Calculated properties

## Sn2SSe (space group P4/mmm), -1.6% uniaxial strain along [100]
r²SCAN results
lowest zone-center optical phonon frequency (negative if imaginary): -115.7 cm^-1

## InScAl₂O₆ (space group P2₁/c)
PW91 results
remark: doubtful: it includes the strain energy of another functional's geometry
enthalpy of formation: -2.7 eV/atom

## SnWS₂Se₂ (space group P3m1)
r2SCAN+rVV10 results
near-Fermi-level density of states (DOS, window half-width ≈ 0.2 eV): 0.135 states/eV per atom

## Ge₂Sc₂Te₅ (space group P3̄m1), P-3m1 order with 0% unlike pairs
SCAN results
near-Fermi-level density of states (DOS, window half-width ≈ 0.4 eV): 0.488 states/eV per atom

## Rb₂Sn₂O₃ (space group R3̄m), +0.5% biaxial strain in the (0001) plane
PBE results
energy relative to the unstrained structure: 0.241 meV per atom
half-trace of the in-plane stress tensor (compression negative): 0.452 GPa

## Al2Se2ClBr (space group Pmm2), +2.4% biaxial strain in the (001) plane, other dimensions held
PBE0 results
computed band gap: 3.0 eV

## hexagonal-diamond Ge (space group P63/mmc)
PBE results
atomic volume: 24 Å^3/atom
measured: Ge (Fd-3m): volume 22.64 Å³/atom (298 K, diffraction)

## CuPt-ordered InGaP2 (space group R3m), at 3 GPa
PET-OMat-S+D3(BJ) (machine-learned potential) results
atomic volume: 22 Å^3/atom